PBE run on L12-ordered Pt3Ni, biaxially strained by -2.4% in the (110) plane finished: calculated band gap E_g = 0.00 eV
LDA run on GeI2, two-dimensional crystal finished: calculated minimum direct energy gap = 2.461 eV
PBE+D3(BJ) run on gamma-InSe finished: ρ_calc = 5.487 g/cc, mean distance to the closest neighbouring atom = 2.662 Å, lattice constant a = 4.038 Å, cell length c = 24.92 Å, minimum In–neighbor distance d_min = 2.662 Å [measured: density 5.53 g/cm³ (rhombohedral), a = 4 Å (rhombohedral, X-ray diffraction)]
LDA run on Bi2Sc2SeTe5, sheet (remark: doubtful) finished: electron affinity χ = 4.55 eV
WC run on V5B2Si T2 phase, +2.4% uniaxial deformation along [100], cell otherwise fixed finished: electronic DOS in a window of about ±0.4 eV centered on the Fermi energy = 0.497 states/eV per atom
PBE run on Ta2SrLi2Se7 [I4/mmm] (remark: doubtful: it includes the strain energy of another functional's geometry) finished: enthalpy of formation = -0.88 eV per atom
PBE run on CoRh [R-3m], biaxially strained by +3.6% in the (11-20) plane finished: lattice constant a = 2.708 Å, cell length c = 13.19 Å, ρ_calc = 9.899 g/cc, mean distance to the closest neighbouring atom = 2.598 Å, shortest center-to-vertex distance in the Rh coordination polyhedron = 2.598 Å, longest Rh bond length in the first coordination shell = 2.710 Å
MACE-MPA-0 (machine-learned potential) run on ordered Hf0.75Zr0.25O2 [P1] finished: B_0 = 202 GPa
PBEsol run on ordered In0.4Al0.6P0.4As0.6 [R3m], at 8 gigapascals finished: average volume per atom = 21.7 Å³/atom
PBE run on ZnBa2SeO6 [Fm-3m], using the Ba2ZnTeO6 cell parameters (remark: without LO-TO splitting) finished: top zone-centre optical mode = 534 cm-1
LDA run on 3R-MoS2 [R3m], at 2 gigapascals finished: wavenumber of the lowest-lying optical phonon at the Brillouin zone centre (negative if imaginary) = 299.3 cm-1
PET-MAD-S 1.6 (machine-learned potential) run on Pb3Ba [R-3m], -2% axial strain in the [0001] direction finished: average volume per atom = 34.0 Å³/atom
GFN1-xTB (tight binding) run on ordered Si0.0625Ge0.9375 [P3m1] finished: average volume per atom = 24.2 Å³/atom
PBEsol run on BaCuRuAs2 [I-4m2] finished: enthalpy of formation = -0.52 eV per atom
PW91 run on InN, biaxially strained by -0.5% in the (11-20) plane finished: strain energy E_s = 0.466 meV/atom, mean in-plane normal stress in the tension-positive convention = -0.920 GPa
LDA run on KAsCO [R3m] finished: conduction-band effective mass = 0.68 m₀
r2SCAN+rVV10 run on Al2BiLaO6 [P42/mcm] finished: conduction-band effective mass = 0.48 m₀
LDA run on Bi2Hg [P6/mmm] finished: wavenumber of the lowest-lying optical phonon at the Brillouin zone centre (negative if imaginary) = 17.02 cm-1
PET-OMat-S (machine-learned potential) run on Ca2Ge [Fm-3m], +4.5% biaxial strain in the (001) plane finished: average volume per atom = 33.7 Å³/atom [measured: unstrained Ca2Ge (P63mc): volume 31.39 Å³/atom (diffraction)]
PBEsol run on SnSi13 [R3] finished: average volume per atom = 20.9 Å³/atom
LDA run on LiOH [P4/nmm] finished: average volume per atom = 8.0 Å³/atom [measured: volume 9.08 Å³/atom (diffraction)]
PBE+D3(BJ) run on PtSnS4 [P3m1], biaxially strained by +0.8% in the (0001) plane finished: static k value = 15.5
HSE06 run on BiCs2SbO4 [C2] finished: calculated minimum direct energy gap = 3.276 eV
LDA run on defect stannite Ga2ZnSe4 finished: orientationally averaged effective hole mass (harmonic average) = 0.241 m₀
PBEsol run on SnGa2MnO6 [P-6m2] finished: electronic DOS in a window of about ±0.2 eV centered on the Fermi energy = 0.194 states/eV per atom, spin polarization near the Fermi level = -6.94 %, maximum spin magnetic moment on a single atom = 3.345 μB
PET-OMat-S (machine-learned potential) run on AlCuTi2 [Cmmm] finished: average volume per atom = 15.3 Å³/atom
PBE run on ordered In0.5Ga0.5Sb [P3m1], -3% axial strain in the [11-20] direction finished: average volume per atom = 33.0 Å³/atom
PET-MAD-S 1.6 (machine-learned potential) run on Cu3Ru3Sc2C2 [Pmmm] finished: shear modulus (VRH average) = 71.32 GPa, Young's modulus E in the Hill approximation = 188.2 GPa, total energy with respect to the P-4m2-ordered phase = -6.499 meV/atom, VRH Poisson's ratio = 0.319, polycrystalline longitudinal sound velocity = 5.877 km/s, S-wave velocity of the polycrystalline material = 3.029 km/s
PBEsol run on GeSiO3 [Amm2] finished: average volume per atom = 11.5 Å³/atom
PBEsol run on ordered PbZr0.5Ti0.5O3 [P4/mmm] finished: calculated band gap E_g = 1.65 eV
PET-OMat-S (machine-learned potential) run on Ni3PtRu4 [P4/mmm] finished: enthalpy of formation = 0.14 eV per atom
PBE run on InAg2 [Pmm2] finished: longest In bond length in the first coordination shell = 3.530 Å